Computed values

Q: What does r2SCAN+SOC give for the titanium molybdenum rhenium sulfide TiMo2ReS8 in Pmm2 (remark: doubtful: it includes the strain energy of another functional's geometry)?
A: The heat of formation is -0.89 eV atom⁻¹.

Task: estimate the GGA-PBEsol result for CSi5 in I-4m2.
Answer: C44 85.58 GPa

Q: What does GGA-PBE give for AlN (aluminium nitride) in Fm-3m (at p = 3 GPa)?
A: The theoretical min. direct gap is 5.545 eV.
Experiment gives AlN (F-43m) a smallest direct gap of 5.93 eV (film, spectroscopic ellipsometry).

Q: What does GGA-PBEsol give for wurtzite aluminium phosphide (at p = 1 GPa)?
A: The total (electronic + ionic) dielectric constant is 10.6.
When AlP (F-43m) at ambient pressure is measured, the static permittivity is 9.8 (compilation).

Q: What does GGA-PBE give for a 2D sheet of HfS2 (hafnium disulphide) (under an in-plane biaxial strain of +0.75%)?
A: The average electron effective mass is 0.45 m_e.

Task: estimate the GGA-PBEsol result for TaNiAl2 intermetallic in I-4m2.
Answer: heat of formation -0.21 eV atom⁻¹

Task: estimate the GGA-PBE result for ZnMnSSe in Cm.
Answer: heat of formation -0.64 eV atom⁻¹

Q: What does GFN1-xTB (tight binding) give for Ga7P2As5 in R3m?
A: The atomic volume is 23.5 Å3/atom.

Task: estimate the GGA-PBEsol result for LuCsC2O6 in C2/c (at p = 5 GPa).
Answer: average electron effective mass 1.35 m_e

Task: estimate the LDA result for Mo12Pt2AgAl intermetallic in P2/m ((010) plane strained biaxially by -3%, remaining dimensions unchanged).
Answer: DOS near EF (about ±0.4 eV) 0.769 states/eV per atom

Q: What does GGA-PBEsol give for CuPt-type In0.5Al0.5P ((0001) in-plane biaxial strain of -1.2%)?
A: The directionally averaged hole effective mass (harmonic mean) is 0.255 m_e, the ΔE vs. the undeformed cell is 3.351 meV atom⁻¹ and the average in-plane stress (σxx + σyy)/2 (tensile > 0) is -1.972 GPa.

Q: What does GGA-PBE give for Ag3Co3Sn2 intermetallic in R3m (spin polarization neglected)?
A: The atomic volume is 15.7 Å3/atom.